orthorhombic Ta-W-Nb compound TaWNb (Amm2, no. 38) by r2SCAN meta-GGA -> formation energy -0.04 eV/atom
orthorhombic calcium tin telluride (CaSn2Te3) (Immm, no. 71) by PBEsol0 -> computed smallest direct gap 1.485 eV
tetragonal Ta-Nb-Ru compound Ta2Nb2Ru (I4/mmm, no. 139) by MACE-MPA-0 (machine-learned potential) -> elastic constant C44 65.37 GPa, Poisson's ratio (Hill average) 0.362, longitudinal speed of sound in a polycrystal 5.293 km/s, transverse speed of sound in a polycrystal 2.462 km/s, elastic Debye temperature 319.2 K
hexagonal niobium molybdenum nitride (Nb2Mo3N5) (P-6m2, no. 187), lattice parameters set to W2Mo3N5 values by DFT (PBEsol) -> density of states within about 0.2 eV of the Fermi level 0.365 states/eV per atom
monoclinic rubidium sodium scandium selenide (RbNa2Sc3Se6) (Cm, no. 8) by r2SCAN meta-GGA -> volume 25.2 Å³/atom
cubic cadmium oxide (CdO) (Fm-3m, no. 225), -0.8% equibiaxial strain in (001) by HISS -> computed band gap 1.83 eV [observed: unstrained CdO (Fm-3m): band gap 0.84 eV (100 K, thermoreflectance)]
monoclinic Hg3SSe2 (Cc, no. 9) by r2SCAN meta-GGA -> mean distance from Hg to its 4 nearest neighbours 2.641 Å
Sr3As2 (P-3m1) by vdW-DF3-opt2 -> volume 32.1 Å³/atom
trigonal GaAlAsBi (P3m1, no. 156) by PET-OMAD-S (machine-learned potential) -> formation energy -0.10 eV/atom
tetragonal beryllium magnesium telluride (BeMg3Te4) (I-42m, no. 121) by MS-B86bl -> electron effective mass 0.41 m_e
rhombohedral Pb7S5Se2 (R-3m, no. 166) by HSE06 hybrid DFT -> volume 27.4 Å³/atom
HfNb3Ru2N6 (P3m1) by r2SCAN meta-GGA -> density of states within about 0.4 eV of the Fermi level 0.526 states/eV per atom
NbPdSi (Pnma) by DFT (PBEsol) (remark: without LO-TO splitting) -> highest zone-center phonon 397 cm-1
monoclinic ordered Ga0.5Al0.5As0.25Sb0.75 (Cm, no. 8) by r2SCAN meta-GGA -> hole mass (harmonic mean over directions) 0.151 m_e
SnGeSe4 (P-42c) by r2SCAN meta-GGA (remark: doubtful) -> mean electronic relative permittivity 6.873, long-wavelength refractive index (mean over directions) 2.622
orthorhombic Co-Ni compound CoNi5 (Cmmm, no. 65) by DFT (PBEsol) -> computed band gap 0.00 eV
trigonal AlAsO4 (P3_121, no. 152), +0.75% equibiaxial strain in (0001) by DFT (PBEsol) -> computed band gap 4.10 eV
trigonal SnSi6C (P3m1, no. 156) by HSE06 hybrid DFT -> lowest optical phonon at the zone centre (negative if imaginary) 48.18 cm⁻¹
BeCd2S2Se (Imm2) by DFT (PBEsol) (remark: doubtful) -> mean electronic relative permittivity 6.464, long-wavelength refractive index (mean over directions) 2.542
tetragonal Sc2Zr2CoNiZn2 (I4mm, no. 107), at 2 GPa by WC (remark: doubtful: the average over energy may be far from the value at the Fermi level itself, and can even change the other way) -> density of states within about 0.2 eV of the Fermi level 0.828 states/eV per atom
rhombohedral MoS2, +3% uniaxial deformation along [0001] by r2SCAN+D3(BJ) (remark: doubtful: two programs disagree under rev-vdW-DF2) -> lattice thermal conductivity along the c axis at 300 K 1.764 W/(m K) [observed: unstrained MoS2 (P63/mmc): thermal conductivity 4.75 W/(m K) (along c, 295 K, time-domain thermoreflectance)]
monoclinic ordered Mg0.5Cd0.5SiSbAs (C2, no. 5) by DFT (PBEsol) -> formation energy -0.06 eV/atom
monoclinic K2HSI (P2_1/m, no. 11) by r2SCAN meta-GGA -> static dielectric constant 5.8
Gd3ScO (Pm-3m), -2.4% biaxial strain in the (001) plane by rMS-RPBEl (remark: not the ground state) -> density of states within about 0.2 eV of the Fermi level 0.864 states/eV per atom, spin polarisation near the Fermi level -22.86 %, largest spin moment on one atom 7.001 μB